Computed values

compound & space group & system & functional & remark & result & experiment \\
\hline
hexagonal manganese selenide (MnSe) & No. 194 & - & DFT (PBEsol) & not the ground state & volumetric mass density 6.424 g/cm³; average nearest-neighbour interatomic distance 2.590 angstrom; a-axis lattice constant 3.759 angstrom; lattice constant c 5.658 angstrom; average nearest-neighbor distance at the 6-coordinate Mn site 2.590 angstrom & MnSe (cubic, Fm-3m): density = 5.59 g/cm³ (288 K) \\
Li4HF3 & Pm-3m & -0.75% uniaxial strain along [111] & WC & - & calculated lowest direct bandgap 6.810 eV & - \\
tetragonal IrMn & No. 123 & under biaxial strain of +1.5% in the (001) plane, other dimensions fixed & hybrid DFT (HSE06) & - & net magnetization 0.13 μB per atom & - \\
monoclinic K$_4$NiO$_4$ & No. 12 & ferromagnetic (010) sheets with alternating magnetization & DFT (r2SCAN) & - & volumetric mass density 2.939 g/cm³; average nearest-neighbour interatomic distance 2.188 angstrom & - \\
orthorhombic Ag$_7$Cd & No. 69 & with the lattice vectors of Ag$_7$In & DFT (PBEsol) & - & calculated electronic band gap 0.00 eV & - \\
rhombohedral ScAl$_3$N$_4$ & No. 160 & - & mBJ & doubtful & directionally averaged hole effective mass (harmonic mean) 1.121 mₑ & - \\
tetragonal neptunium (Np) & No. 129 & - & CHGNet 0.3.0 (machine-learned potential) & - & θ$_D$ from the mean sound velocity 148.9 K & Np (Pnma): Debye temperature = 163 K (298 K, calorimetric) \\
tetragonal carbon dioxide (CO$_2$) & No. 136 & - & HSE06+D3 & - & bulk modulus 6 GPa & CO2 (I, Pa-3): bulk modulus = 6 GPa (high-pressure phase, zero-pressure value) \\
tetragonal GaAl$_4$As$_5$ & No. 119 & - & GFN1-xTB (tight binding) & - & frequency of the lowest Γ-point optical mode (negative values denote imaginary frequencies) 51.79 cm-1 & - \\
SrAl2SnO6 & P-3m1 & - & rev-vdW-DF2 & - & volume 12.2 Å^3/atom & - \\
triclinic TiSOCl$_6$ & No. 2 & under an applied pressure of 1 GPa & HSEsol & - & calculated lowest direct bandgap 3.604 eV & - \\
monoclinic VCuTe$_2$ & No. 11 & ↑↓↑↓ spin order & DFT (r2SCAN) & - & net magnetization 0.00 μB per atom & - \\
orthorhombic Ca$_3$GeO & No. 74 & -1% strain applied along the [100] axis & optB88-vdW & doubtful: the gap is so narrow that the bands may be crossed or inverted & calculated electronic band gap 0.08 eV & unstrained Ca3GeO (Imma): band gap = 0.8 eV (powder, diffuse reflectance) \\
tetragonal ZrTiPd$_2$Cu$_2$Al$_2$ & No. 115 & - & hybrid DFT (HSE06) & doubtful: it includes the strain energy of another functional's geometry & E$_f$ -0.66 eV per atom & - \\
orthorhombic Zn$_2$OCl$_2$ & No. 70 & +1% strain applied along the [001] axis & LAK & - & calculated electronic band gap 3.17 eV & - \\
monoclinic ZrSn$_2$S$_3$Se$_3$ & No. 8 & - & MACE-MPA-0+D3(BJ) (machine-learned potential) & - & volume 23.5 Å^3/atom & - \\
bcc sulfur hexafluoride & - & under an applied pressure of 2 GPa & HSE06+D3 & doubtful: the pseudopotential, basis or grid may have caused an error & a-axis lattice constant 5.558 angstrom; volumetric mass density 2.825 g/cm³ & SF6 (Im-3m) at ambient pressure: a = 5.89 Å (190 K, neutron powder diffraction); SF6 (phase not stated) at ambient pressure: density = 2.51 g/cm³ (solid) \\
Rb2ZnPo2 & Ibam & - & DFT (r2SCAN) & - & directionally averaged hole effective mass (harmonic mean) 0.742 mₑ & - \\
monoclinic Cd$_2$Al$_3$GaTe$_8$ & No. 5 & with the lattice vectors of Mg$_2$Al$_3$GaTe$_8$ & TASK & - & calculated lowest direct bandgap 2.702 eV & - \\
PbPtO3 & Cmcm & lattice fixed to that of BaPtO3 & LMBJ & - & CBM effective mass 0.80 mₑ & - \\
NpSO$_5$ & - & two-dimensional crystal & HISS & - & EA 4.79 eV & - \\
tetragonal Ni$_6$CuAgAl$_4$ & No. 139 & - & DFT (PBEsol) & - & E$_f$ -0.42 eV per atom & - \\
YbScRh2Te2 & P-4m2 & -1% biaxial strain in the (001) plane & DFT (r2SCAN) & - & volume 21.3 Å^3/atom & - \\
tetragonal potassium tetrafluoroaluminate (KAlF$_4$) & No. 127 & - & PET-OMat-S+D3(BJ) (machine-learned potential) & - & max. Γ phonon freq. (computed cell) 640.4 cm-1 & - \\